compound & space group & measured & theory & volume per atom [Å3/atom] \\
\hline
TiNiAl$_{5}$ & Cm & - & GGA-PBEsol & 15.1 \\
H$_{4}$NCl & P-43m & - & r²SCAN & 9.3 \\
LaInAl & P-6m2 & - & GGA-PBEsol & 25.2 \\
NaMnCl3 & R-3 & volume 23.36 Å³/atom (diffraction) & SevenNet-0 (machine-learned potential) & 24.0 \\
Ag$_{2}$Ga$_{2}$TeSe$_{3}$ & P1 & - & PET-OMat-S (machine-learned potential) & 27.2 \\
Ag$_{2}$Al$_{2}$SSe$_{3}$ & C2 & - & HSE06 & 23.8 \\
Bi2Sb2STe5 & Cm & - & r²SCAN+D3(BJ) & 32.6 \\
Pt$_{4}$ZnCd$_{2}$Al & Fmm2 & - & GGA-PBEsol & 15.4 \\
SrCa3Ge2 & Pmc21 & - & GGA-PBEsol & 28.4 \\
LaLu$_{5}$Nb$_{2}$O$_{14}$ & C2/m & - & HSE06 & 13.0 \\
K$_{2}$Ni$_{3}$Se$_{4}$ & Fddd & - & GGA-PBEsol & 22.4 \\
AgGaTe2 & R3m & AgGaTe2 (I-42d): volume 29.51 Å³/atom (diffraction) & GGA-PBEsol & 30.4 \\
MnFeAu$_{8}$Zn$_{6}$ & I4/mmm & - & MACE-MPA-0 (machine-learned potential) & 16.1 \\
Fe$_{3}$GaSi$_{2}$ & P6/mmm & - & r²SCAN & 13.4 \\
BaCoSeSO$_{8}$ & Cm & - & PET-OMat-S (machine-learned potential) & 15.3 \\
W$_{2}$Al & P-3m1 & - & GGA-PBEsol & 15.3 \\
La$_{4}$Ti$_{3}$O$_{12}$ & R-3 & volume 12.33 Å³/atom (diffraction) & MACE-MPA-0 (machine-learned potential) & 12.5 \\
NaBeSb & P6$_{3}$/mmc & volume 23.10 Å³/atom (diffraction) & SevenNet-l3i5+D3(BJ) (machine-learned potential) & 22.1 \\
YZr5Zn6 & Immm & - & PET-MAD-S 1.6 (machine-learned potential) & 19.0 \\
La4SbSe2S & Fmmm & - & GGA-PBEsol & 28.2 \\
sulfur & C2/c & volume 25.31 Å³/atom (163 K, diffraction) & PBEsol+D3(BJ) & 21.4 \\
LaCo & P2$_{1}$/m & - & HSEsol & 22.2 \\
calcium metaniobate & C2/m & CaNb2O6 (Pbcn): volume 12.41 Å³/atom (diffraction) & r²SCAN+D3(BJ)-ATM & 13.7 \\
B-tantalum pentoxide & - & Ta2O5 (Pmmm): volume 12.73 Å³/atom (diffraction) & HSE06 & 12.0 \\